DFT results

[DFT-PBEsol] Pb₃C₂Ge (Cmc2₁), external pressure of 8 GPa: density of states within about 0.4 eV of the Fermi level = 0.322 states/eV per atom
[DFT-PBE] Hf₄Ni₇Ge₆ (Im3̄m) (remark: doubtful): density of states within about 0.4 eV of the Fermi level = 0.743 states/eV per atom
[DFT-PBEsol] Au4Ag5Sn3 (P3m1), +2.4% biaxial strain in the (0001) plane, other dimensions held: density of states within about 0.4 eV of the Fermi level = 0.238 states/eV per atom, mean in-plane stress, positive in tension = 4.898 GPa
[DFT-PBEsol] Sr₂FeO₃Cl (P4/nmm), under uniaxial strain of -3% in the [110] direction (remark: doubtful): density of states within about 0.4 eV of the Fermi level = 0.306 states/eV per atom, spin polarisation near the Fermi level = -59.20 %
[DFT-PBEsol] VW₂Mo₃C₆ (P3m1): density of states within about 0.4 eV of the Fermi level = 0.321 states/eV per atom
[DFT-PBE] Fe₇Rh₄Ni₃ (Pm), cell parameters taken from Fe₇Co₄Ni₃: density of states within about 0.4 eV of the Fermi level = 1.061 states/eV per atom, spin polarisation near the Fermi level = 10.19 %, largest spin moment on one atom = 2.381 μB
[DFT-r2SCAN] Al₃B₅Sb₈ (Pm): density of states within about 0.4 eV of the Fermi level = 0.218 states/eV per atom
[LAK] Ti₂VC₂Si (P6₃mc): density of states within about 0.4 eV of the Fermi level = 0.381 states/eV per atom
[WC] L10 iron palladium, ferromagnetically ordered: density of states within about 0.4 eV of the Fermi level = 0.737 states/eV per atom, spin polarisation near the Fermi level = -58.54 %, largest spin moment on one atom = 2.889 μB [expt.: FePd (P4/mmm): ordered moment 3.01 μB (for Fe, extrapolated from room temperature to 0 K, by neutron diffraction)]
[TPSS] CoPt₃Si₈ (Cmmm): density of states within about 0.4 eV of the Fermi level = 0.201 states/eV per atom
[DFT-PBE] Fe₂CoNi (Pmm2): density of states within about 0.4 eV of the Fermi level = 1.105 states/eV per atom, spin polarisation near the Fermi level = -22.67 %, largest spin moment on one atom = 2.500 μB
[DFT-PBE] MnGa₄ (Im3̄m), (001) plane strained biaxially by +3.6%: density of states within about 0.4 eV of the Fermi level = 0.360 states/eV per atom, largest spin moment on one atom = 1.440 μB, energy relative to the unstrained cell = 22.94 meV/atom, mean in-plane stress, positive in tension = 5.558 GPa [expt.: MnGa4 (Im-3m): ordered moment 0.8 μB (for Mn, at 1.5 K, by neutron powder diffraction, on a polycrystal)]
[DFT-PBEsol] Si₆C₅Ge (Cm), under uniaxial strain of +0.8% in the [001] direction: density of states within about 0.4 eV of the Fermi level = 0.086 states/eV per atom, energy relative to the unstrained cell = 0.642 meV/atom, uniaxial stress, positive in tension = 2.199 GPa
[WC] LuMn₄Al₈ (I4/mmm), +1.2% shear, axes [110] and [001]: density of states within about 0.4 eV of the Fermi level = 0.659 states/eV per atom
[DFT-PBEsol] CrNbS₄ (Cmmm), nonmagnetic calculation: density of states within about 0.4 eV of the Fermi level = 0.828 states/eV per atom, energy relative to the ferromagnetic start = 276.7 meV per Cr atom
[DFT (LDA)] NbW3S5Se3 (Pm) (remark: doubtful): density of states within about 0.4 eV of the Fermi level = 0.264 states/eV per atom
[DFT-PBE] W₃ReTe₈ (P6̄m2), external pressure of 4.5 GPa (remark: doubtful): density of states within about 0.4 eV of the Fermi level = 0.286 states/eV per atom
[DFT-r2SCAN] Au₅Ag₆In₃ (P3m1): density of states within about 0.4 eV of the Fermi level = 0.253 states/eV per atom
[DFT-PBEsol] Li₈IrO₆ (R3̄), external pressure of 2.5 GPa: density of states within about 0.4 eV of the Fermi level = 0.336 states/eV per atom, spin polarisation near the Fermi level = -40.04 %, largest spin moment on one atom = 0.599 μB
[PW91] ordered Ba₀.₇₅Sr₀.₂₅Si₂ (Cmmm): density of states within about 0.4 eV of the Fermi level = 0.528 states/eV per atom
[rev-vdW-DF2] Re4S2SeTe5 (Pm): density of states within about 0.4 eV of the Fermi level = 0.310 states/eV per atom
[DFT (LDA)] TaWSe₄ (P3̄m1), under uniaxial strain of +0.8% in the [11̄00] direction: density of states within about 0.4 eV of the Fermi level = 0.339 states/eV per atom
[DFT-PBE] VNbC₂ (R3̄m): density of states within about 0.4 eV of the Fermi level = 0.455 states/eV per atom
[TPSS] MoNb₅CN₅ (P3m1), external pressure of 8 GPa: density of states within about 0.4 eV of the Fermi level = 0.478 states/eV per atom